We ran revPBE on a sheet of WMoTe4 and found that its calculated band-gap energy is 1.2 eV.
We ran DFT-PBE on Li2O6TiW [R3] (+1.2% uniaxial strain along [0001]) and found that its average strain perpendicular to the loading direction is -0.275 %.
When AlO6Sc2Y [R32] is calculated with BLYP (remark: doubtful: it includes the strain energy of another functional's geometry), the ΔEf is -3.4 eV atom⁻¹.
When AsGa2P2SbTl2 [Pmm2] is calculated with MS2, the calculated band-gap energy is 0.0 eV.
We ran DFT-PBEsol on MgNb2O6Sr [P4/mmm] and found that its density of states within about 0.2 eV of the Fermi energy is 0.315 states/eV per atom.
When Br2FNa [P4/mmm] is calculated with PET-MAD-S 1.6 (machine-learned potential) (remark: without LO-TO splitting), the highest phonon wavenumber at q = 0 (without LO–TO splitting) is 292 cm⁻¹.
When InGa2P3 [Imm2] is calculated with DFT-PBE, the volume per atom is 23 A^3/atom.
We ran SevenNet-l3i5 (machine-learned potential) on BLiO2 [P2_1/c] (-0.75% uniaxial strain along [001]) and found that its volume per atom is 10 A^3/atom. As measured, unstrained BLiO2 (P21/c) has a volume of 9.26 Å³/atom (diffraction).